Calculated properties

| crystal | space group | system | measured | theory | remark | result |
|---|---|---|---|---|---|---|
| (11-20) NaBeP surface | P6_3/mmc | 9.2 Å film | - | HSE06 | - | calculated E_g^dir 2.448 eV |
| HfZrBi | I4mm | neutral Zr_Bi center, 27-atom cell | - | r²SCAN | - | mean density of states in a window of roughly ±0.4 eV centred on E_F 0.777 states/eV per atom |
| strontium stannate (SrSnO3) | P2_1/m | neutral V_O center (site 1 of 3), 30-atom cell | undoped SrSnO3 (Pnma): band gap = 4.0 eV (approximate value) | HSEsol | - | calculated largest spacing between adjacent energy levels near the Fermi level 3.165 eV; calculated HOMO-LUMO gap 3.165 eV |
| (1 0 0) Pt8Ni surface | I4/mmm | 16.5 Å film | - | GAM | doubtful | WF 5.0 eV |
| β-MgMoO4 | C2/m | Sn substituting for Mg (site 2 of 2), 1 in 8 | undoped MgMoO4 (C2/m): band gap = 4.97 eV (single crystal, optical absorption edge) | HISS | - | calculated largest spacing between adjacent energy levels near the Fermi level 3.769 eV; calculated HOMO-LUMO gap 3.769 eV |
| In5GaP2Sb4 | P1 | - | - | LDA | - | mean density of states in a window of roughly ±0.4 eV centred on E_F 0.074 states/eV per atom |
| MnNiGe | Pnma | - | - | PET-OMat-S (machine-learned potential) | - | atomic volume 13 Å3/atom |
| MnPbTeO6 | P312 | neutral F interstitial, 27-atom cell | - | optB86b-vdW+U | not the ground state; doubtful: the moment doesn't fit the electron count, so bands are partly filled on this k-mesh | net spin magnetization integrated over the cell 8.44 μB; maximum site-projected spin moment 3.077 μB |
| VIr8 | - | (110) film, about 11 Å thick ({100} on the underlying cubic axes), with Rh for the outermost Ir | - | LDA | - | mean density of states in a window of roughly ±0.2 eV centred on E_F 1.164 states/eV per atom |
| Hf3Ti4N7 | R3m | O substituting for N (site 1 of 7), 4.76% O | - | HISS | doubtful: this method may have relaxed the cell to another structure than the given one | mean density of states in a window of roughly ±0.4 eV centred on E_F 0.247 states/eV per atom |
| Re2SeTe3 | P-1 | sheet, 1 layer | - | rVV10 | - | VBM depth below vacuum 4.9 eV |
| Hf2NbVN4 | Cm | (010) surface, 6.2 Å film | - | PBEsol | - | surface formation energy 2.8 J m⁻² |
| CrPd14Te | P4/mmm | neutral Pd vacancy (site 2 of 5), 32-atom cell, from the pure elements | - | SevenNet-0 (machine-learned potential) | - | formation energy 0.7 eV |
| (0 1 0) La5YAs6 surface | C2/m | 19.3 Å film | - | HSE06 | doubtful: it includes the strain energy of another functional's geometry | surface formation energy 1.2 J m⁻² |
| TeSO4 | Cc | neutral Li_i center, 24-atom cell | - | HSE06 | - | largest displacement of a host atom 0.617 Å |
| LiCo6Ge6 | P6/mmm | - | - | r²SCAN | - | mean density of states in a window of roughly ±0.4 eV centred on E_F 0.714 states/eV per atom |